When NaBH8O7 (P-1) is measured, the volume is 8.69 Å³/atom (diffraction). Within PBE+D3(BJ), NaBH8O7 (space group P-1) is found to have a cell volume per atom of 8 Å^3/atom.

Within PET-MAD-S 1.6 (machine-learned potential), HfVSi2 (space group Pmmm) is found to have a lowest zone-center optical phonon frequency (negative if imaginary) of -140.3 1/cm.

Within DFT-PBE, KRuHf2O6 (space group C2/m) is found to have a formation energy from the elements of -2.3 eV per atom.

Within DFT-PBE, HfTiSi4 (space group F222) (+1% uniaxial strain along [001]) is found to have a density of states N(E) averaged over approximately EF ± 0.2 eV of 0.352 states/eV per atom, an elastic strain energy of 1.702 meV/atom and a uniaxial normal stress (compression negative) of 3.544 GPa.